In experiments on MgZn3O4 (alloy, P63mc), the band gap is 3.83 eV (film, optical absorption).
Q: What does vdW-DF-cx give for MgZn3O4 (space group Cmmm) (-2.4% uniaxial strain along [100], other dimensions held)?
A: The computed band gap is 1.52 eV.

Task: estimate the r2SCAN+D3(BJ) result for Pt2PdCu3 (space group P4/mmm).
Answer: average DOS within approximately ±0.2 eV of the Fermi level 0.826 states/eV per atom